DFT results

crystal	symmetry	method	calculated E_gap [eV]	expt.
CdCl2 (cadmium(II) chloride)	R-3m	HSE06	4.93	band gap = 6.4 eV (single crystal, near-normal-incidence reflectance)
Ba2TaSbO6	Fm-3m	HSE06	2.81	-
Tl2SnO3	C2/m	DD-r2SCANH with spin-orbit coupling	1.84	-
Li3AlN2 (lithium aluminum nitride)	Ia-3	HSE06	4.15	band gap = 4.4 eV (direct)
V2MoO8	Cm	r2SCAN	1.39	-
Ba2Sc2Cu13	R3m	r2SCAN	0.00	-
PdAsS	P213	r2SCAN	0.00	-
BaLuInO4	Pnma	HSE06	4.46	-
Cs2BaH4	I-42d	r2SCAN	3.07	-
CaIn2O4 (calcium indate)	Fd-3m	DD-r2SCANH with spin-orbit coupling	4.75	CaIn2O4 (orthorhombic, Pnma): band gap = 3.88 eV (powder, diffuse reflectance)
BaGa	Cmcm	r2SCAN+rVV10	0.00	-
β-zirconium nitride bromide	-	HSE06	2.37	-